Calculated properties

We ran HSE06 hybrid DFT on AuScO₂ (No. 194) (biaxially strained by +3% in the (0001) plane) (remark: doubtful: the step to a band edge, which was taken from another method's bands, may not hold here) and found that its calculated smallest direct gap is 3.290 eV. We ran rev-vdW-DF2 on MnSTe (No. 187) (lattice fixed to that of ReSTe) and found that its net moment is 0.4 μB/atom. When Al₂PAs (No. 156) is calculated with DFT-LDA, the volume is 21 Å³/atom. We ran DFT-LDA on Zn₂HgS₂Se (No. 8) and found that its density is 6.155 g/cm³, its mean distance to the nearest neighbour is 2.345 Å, its lattice constant a is 12.97 Å, its lattice constant b is 3.906 Å, its lattice constant c is 5.584 Å and its β of the conventional cell is 115.2 °. We ran PBEsol+U on MgSiO3 (R3c) and found that its volume is 8 Å³/atom. In experiments on MgSiO3 (Pbca), the volume is 10.42 Å³/atom (diffraction). We ran PET-OMat-S (machine-learned potential) on YSc₂N₃ (No. 12) ((100)-plane biaxial strain: +1%, cell clamped out of plane) and found that its energy relative to the unstrained cell is 3.380 meV/atom and its mean in-plane stress, positive in tension is 4.247 GPa. We ran vdW-DF2 on Na₂FeO₃ (No. 36) and found that its calculated band gap is 0.3 eV. When La₂O₃ (No. 164) is calculated with DFT-LDA, the static permittivity is 24. As measured, La2O3 (P-3m1) has a static permittivity of 30 (approximate value). We ran DFT (PBE) on BaPbAl₄Te₈ (No. 89) (biaxially strained by +3% in the (001) plane) and found that its lattice constant a is 8.719 Å, its lattice constant c is 6.665 Å, its density is 4.829 g/cm³, its mean distance to the nearest neighbour is 2.794 Å, its shortest distance from Al to its first shell of neighbours is 2.649 Å and its longest distance from Al to its first shell of neighbours is 2.672 Å. When B₂NP (No. 156) (uniaxial strain ∥ [11̄00]: +1%, transverse dimensions constant) is calculated with DFT-LDA, the energy relative to the unstrained cell is 1.272 meV/atom and the uniaxial stress, positive in tension is 4.656 GPa. We ran DFT (PBEsol) on chalcopyrite CuAlSe₂ (No. 122) (biaxially strained by +3% in the (001) plane) and found that its volume is 22 Å³/atom. When unstrained CuAlSe2 (I-42d) is measured, the volume is 21.54 Å³/atom (diffraction). We ran r²SCAN+rVV10 on ZrMo5N6 (C2/m) and found that its calculated band gap is 0.0 eV. When CoNi₂Cu₂ (No. 160) is calculated with r2SCAN meta-GGA, the density of states within about 0.2 eV of the Fermi level is 0.797 states/eV per atom, the spin polarisation near the Fermi level is -60.12 % and the largest spin moment on one atom is 1.968 μB. We ran DFT (PBEsol) on Na₃AsS₄ (No. 217) (lattice fixed to that of Na₃PS₄) and found that its Poisson's ratio (Hill average) is 0.386, its longitudinal speed of sound in a polycrystal is 3.799 km/s, its transverse speed of sound in a polycrystal is 1.635 km/s and its elastic Debye temperature is 200.4 K. When TmFe₂In (No. 225) is calculated with MACE-MPA-0 (machine-learned potential), the bulk modulus is 78 GPa. We ran r2SCAN meta-GGA on LuF₃ (No. 164) and found that its volume is 14 Å³/atom. We ran r2SCAN meta-GGA on BaCaTi₂O₆ (No. 123) and found that its mean electron mass is 0.62 m_e. We ran RPBE on RhCo₄Ag (No. 174) (biaxially strained by +1.5% in the (101̄0) plane) and found that its net moment is 1.3 μB/atom. When ZrCuSi2 (P4/nmm) is calculated with r2SCAN meta-GGA, the density of states within about 0.2 eV of the Fermi level is 0.376 states/eV per atom. We ran DFT (PBEsol) on Rb2AgInBr6 (Fm-3m) (-2.4% biaxial strain in the (001) plane) and found that its density is 4.664 g/cm³, its mean distance to the nearest neighbour is 2.877 Å, its shortest distance from Br to its first shell of neighbours is 2.643 Å, its longest distance from Br to its first shell of neighbours is 2.836 Å and its strain normal to the (001) plane is 1.982 %. When 27R-SiC (biaxially strained by +1% in the (0001) plane) is calculated with Vashishta (force field), the energy relative to the unstrained cell is 2.852 meV/atom and the mean in-plane stress, positive in tension is 4.339 GPa. We ran r2SCAN meta-GGA on GaAlAsBi (No. 24) and found that its volume is 27 Å³/atom. We ran PBEsol+D3(BJ) on Mg2Hg2Se3Te (Cm) (remark: doubtful: it includes the strain energy of another functional's geometry) and found that its energy of formation is -0.6 eV/atom. We ran DFT (PBE) on InAlP₂ (No. 115) (biaxially strained by -1% in the (001) plane) and found that its static permittivity is 12.